r-BN (R3m), at 3 GPa by B3LYP => theoretical direct band gap 6.503 eV [experiment: BN (hexagonal (layered), P63/mmc): smallest direct gap 6.42 eV (film, 300 K, photocurrent excitation spectroscopy)]
C10H10Cl2CdN6O2 (P-1) by LDA => theoretical energy band gap 2.32 eV
CoRh (Pnma) by r²SCAN+rVV10 => density of electronic states g(E) within roughly 0.2 eV on either side of the Fermi level 0.766 states/eV per atom, spin polarisation in the vicinity of the Fermi level -51.96 %, largest on-site spin moment 2.122 Bohr magnetons
OsV2 (P-3m1) by PBEsol => E_f -0.31 eV atom⁻¹
BiIn2Cu (R3m) by r2SCAN => density of electronic states g(E) within roughly 0.2 eV on either side of the Fermi level 0.419 states/eV per atom, average band velocity magnitude at E_F 9.324 10⁵ m/s
C10H8Cl2F2N2Pt (P-1), under 1 GPa by r²SCAN+D3(BJ)-ATM+SOC => cell volume per atom 10.9 Å³ per atom [experiment: C10H8Cl2F2N2Pt (P-1) at ambient pressure: volume 11.95 Å³/atom (150 K, diffraction)]
SnCr3 (Pm-3n), lattice fixed to that of Mo3Sn by LDA => theoretical energy band gap 0.00 eV
GaIn2Ni9N3 (P-3m1) by PBEsol => cell volume per atom 10.9 Å³ per atom